Q: What does PBEsol+D3(BJ) give for CuZn₃Te₄ (space group P4̄3m) (-2% biaxial strain in the (110) plane)?
A: The D(E) averaged from about 0.2 eV below to about 0.2 eV above EF is 0.473 states/eV per atom.

Task: estimate the MS2 result for B4PAs2Sb (space group R3m).
Answer: average electron effective mass 0.31 m_e

Task: estimate the r2SCAN result for BeCu₂Cl₄ (space group I4̄2m) (at 16 GPa).
Answer: volume per atom 15.4 Å3/atom

Task: estimate the GW (G0W0@r2SCAN) result for SbNTe (space group P2₁/c) (+2% biaxial strain in the (001) plane).
Answer: calculated minimum direct energy gap 1.695 eV

Q: What does PBEsol give for Li3Ga (space group Fm-3m) (on the lattice of Li3Au)?
A: The electron mean free path (EMFP) at room temperature is 7.098 nm.

Task: estimate the r2SCAN result for Ag₂In₂Te₃Se (space group C2).
Answer: average electron effective mass 0.06 m_e

Q: What does HSE06 give for KNa₂POS₃ (space group Cm) (at 1 GPa)?
A: The volume per atom is 21.5 Å3/atom.

Q: What does rVV10 give for LaBrI2 (space group Cmcm) (-3% biaxial strain in the (010) plane)?
A: The wavenumber of the lowest-lying optical phonon at the Brillouin zone centre (negative if imaginary) is 49.51 1/cm.

Q: What does r2SCAN give for TaPtCuZn (space group F-43m) (remark: without LO-TO splitting)?
A: The highest optical phonon frequency at Γ is 174 1/cm.

Task: estimate the PET-OMat-S (machine-learned potential) result for MgSn2S2Se (space group Immm).
Answer: wavenumber of the lowest-lying optical phonon at the Brillouin zone centre (negative if imaginary) -93.46 1/cm

Q: What does r2SCAN give for RbLiZnO₂ (space group C2/m)?
A: The average distance d_avg from Li to the 4 nearest atoms is 1.981 Å.

Q: What does r2SCAN give for Ba₂SrRuO₆ (space group I4/m) (-0.5% biaxial strain in the (001) plane) (remark: not the ground state)?
A: The lattice parameter along the a axis is 5.947 Å, the cell length c is 8.720 Å, the mass density is 6.023 g/cc, the average nearest-neighbor distance is 2.132 Å, the shortest Ru nearest-neighbour distance is 1.901 Å and the longest Ru bond length in the first coordination shell is 1.952 Å.

Q: What does r2SCAN give for CsMg₄PAs₂ (space group P4/mmm) (remark: without LO-TO splitting)?
A: The highest optical phonon frequency at Γ is 324 1/cm.

Task: estimate the HSE06 result for NaBeSb (space group P4/nmm).
Answer: wavenumber of the lowest-lying optical phonon at the Brillouin zone centre (negative if imaginary) 27.13 1/cm

Q: What does r2SCAN give for CuScSe₂ (space group P4/mmm)?
A: The D(E) averaged from about 0.2 eV below to about 0.2 eV above EF is 0.338 states/eV per atom, the mean Fermi speed is 4.481 10⁵ m/s, the direction-averaged ωp is 3.286 eV, the intraband plasma energy for polarisation parallel to the basal plane is 3.430 eV, the intraband plasma energy for polarisation parallel to the c axis is 2.978 eV and the ρ0λ averaged over transport directions is 22.80 10⁻¹⁶ Ω m².

Task: estimate the HSE06+D3 result for HfPtSSe₃ (space group P3m1) (+4.5% biaxial strain in the (0001) plane, other dimensions held).
Answer: wavenumber of the lowest-lying optical phonon at the Brillouin zone centre (negative if imaginary) 15.21 1/cm

Q: What does r2SCAN+rVV10 give for Mg3TiRh4 (space group P4/mmm)?
A: The heat of formation is -0.67 eV/atom.

Task: estimate the r2SCAN result for TiOsTe (space group F4̄3m).
Answer: volume per atom 19.2 Å3/atom

Q: What does r2SCAN+SOC give for L10 FePt (space group P4/mmm)?
A: The D(E) averaged from about 0.2 eV below to about 0.2 eV above EF is 0.617 states/eV per atom, the largest single-site spin moment (m_max) is 3.244 Bohr magnetons and the magnitude of the largest atomic orbital magnetic moment is 0.059 Bohr magnetons.
In experiments on it, the ordered moment is 2.8 μB (for Fe, by neutron diffraction, on a bulk sample).

Task: estimate the r2SCAN+D3(BJ)-ATM result for LaAg₂GaS₄ (space group I4̄).
Answer: average electron effective mass 0.36 m_e

Task: estimate the PBEsol result for HfTaTi₂N₂ (space group Pm).
Answer: heat of formation -1.31 eV/atom

Task: estimate the r2SCAN-L result for cubic BaFeO₃ (+2.4% biaxial strain in the (111) plane).
Answer: D(E) averaged from about 0.2 eV below to about 0.2 eV above EF 0.227 states/eV per atom, spin polarization near the Fermi level 0.77 %, largest single-site spin moment (m_max) 3.100 Bohr magnetons, strain energy per atom 13.00 meV/atom and avg. in-plane stress (+ = tension) 7.169 GPa

Q: What does r2SCAN+D3(BJ) give for HfS₂BrCl (space group P1) (remark: doubtful)?
A: The average electron effective mass is 2.64 m_e.

Q: What does optPBE-vdW give for CaPtCuSi₂ (space group I4̄m2)?
A: The D(E) averaged from about 0.2 eV below to about 0.2 eV above EF is 0.455 states/eV per atom.